Computed values

Q: What does r2SCAN meta-GGA give for VSn4 (I-42m) (+2% uniaxial strain along [100], other dimensions held) (remark: doubtful)?
A: The maximum local spin moment is 1.987 μ_B.

Task: estimate the MS0 result for C4H12Br4CuN2 (C2/c) (at 9 GPa).
Answer: maximum local spin moment 0.514 μ_B

Q: What does DFT (PBEsol) give for GaCoKF6 (P312)?
A: The maximum local spin moment is 2.611 μ_B.

Q: What does DFT-LDA give for AlCr (Fd-3m) ((110)-plane biaxial strain: +3%, cell clamped out of plane)?
A: The maximum local spin moment is 0.954 μ_B, the MAE per atom (> 0 for easy axis) is -0.002 meV per atom, the magnetocrystalline anisotropy energy density (positive for an easy axis) is -0.025 MJ/m³, the orbital magnetic moment of the most magnetic element is -0.003 μ_B, the ΔE vs. the undeformed cell is 23.50 meV per atom and the mean in-plane normal stress in the tension-positive convention is 9.512 GPa.

Task: estimate the HSE06 hybrid DFT result for FeCs2F6 (P-3m1) (in the ferromagnetic phase).
Answer: maximum local spin moment 3.637 μ_B

Task: estimate the HISS result for GaInMn2La6S14 (P3) (in the ferromagnetic phase).
Answer: maximum local spin moment 4.561 μ_B

Task: estimate the M06-SX result for cesium trichlorovanadate(II) (CsVCl3) (P6_3/mmc) (under biaxial strain of +0.5% in the (0001) plane) (remark: doubtful: the run may have ended in a false, metastable or unconverged electronic or spin state).
Answer: maximum local spin moment 2.282 μ_B
Experimentally, unstrained CsVCl3 (CsNiCl3 type, P63/mmc) has an ordered moment of 1.9 μB (single crystal, for V, extrapolated to 0 K).

Task: estimate the DFT (PBEsol) result for RuCaO4 (I4_1/amd).
Answer: maximum local spin moment 0.977 μ_B and median optical excitation energy 3.631 eV

Task: estimate the HISS result for PbNiK2O4 (P2/m) (AFM, alternating (100) planes).
Answer: maximum local spin moment 1.780 μ_B

Task: estimate the HSE06 hybrid DFT result for CrAgTe2 (Cm) (remark: not the ground state).
Answer: maximum local spin moment 3.300 μ_B

Q: What does r2SCAN meta-GGA give for CrLiCs2H6 (P-3m1) (AFM, alternating (0001) planes)?
A: The maximum local spin moment is 3.017 μ_B and the energy relative to the FM-initialized state is -0.52 meV per Cr atom.

Task: estimate the TASK result for Cr2MnO8 (P-3) (spin-parallel state).
Answer: maximum local spin moment 2.983 μ_B

Task: estimate the HSE06+D3(BJ) result for vanadium(IV) selenide (VSe2) (R3m) (in the unit cell of TaSe2).
Answer: maximum local spin moment 1.351 μ_B

Task: estimate the PBEsol+U result for HfCo2NiO6 (R3) (under biaxial strain of +2.4% in the (0001) plane) (remark: doubtful: the cells may be in different spin or electronic states, so their differences needn't come from the stated change).
Answer: maximum local spin moment 2.978 μ_B

Q: What does DFT (PBEsol) give for Sr2MnGe2OS6 (P-421m) (spins alternating (100) planes)?
A: The maximum local spin moment is 4.046 μ_B and the energy difference ΔE with respect to the ferromagnetically initialised state is -33.82 meV per Mn atom.

Task: estimate the LDA+U+SOC result for an isolated sheet of americium(III) oxybromide (AmOBr) (biaxial in-plane strain ε = +1.5%).
Answer: maximum local spin moment 5.696 μ_B and max. abs. orbital moment on a single atom 1.703 μ_B

Q: What does WC give for Eu2H3Cl (P-3m1)?
A: The maximum local spin moment is 6.804 μ_B.

Q: What does DFT (PBEsol) give for CoFeCl3I (P1) (in the unit cell of CuCoCl3I)?
A: The maximum local spin moment is 3.382 μ_B.

Task: estimate the HSE06 hybrid DFT result for PtIrBaO6 (P312) ((0001)-plane biaxial strain: +1%, cell clamped out of plane).
Answer: maximum local spin moment 1.466 μ_B, ΔE vs. the undeformed cell 2.525 meV per atom and mean in-plane normal stress in the tension-positive convention 2.934 GPa

Q: What does HSE06 hybrid DFT give for pyrochlore V2Lu2O7 (under 4 GPa pressure)?
A: The maximum local spin moment is 0.998 μ_B.
As measured, V2Lu2O7 (Fd-3m) at ambient pressure has an ordered moment of 0.97 μB (powder, for V, 5 K, SQUID saturation moment per V).

Q: What does r2SCAN-L give for RuTiBa4O8 (Cmmm)?
A: The maximum local spin moment is 1.360 μ_B.

Task: estimate the HSE06 hybrid DFT result for OsLiAs2O6 (R3).
Answer: maximum local spin moment 2.159 μ_B

Task: estimate the HISS result for copper(II) metavanadate (CuV2O6) (P-1).
Answer: maximum local spin moment 0.800 μ_B
Experimentally, it has an ordered moment of 0.7 μB (triclinic, for Cu, 0 K, powder neutron diffraction with NMR extrapolation).

Task: estimate the r2SCAN meta-GGA result for MnCrSb2O8 (Cmmm).
Answer: maximum local spin moment 3.708 μ_B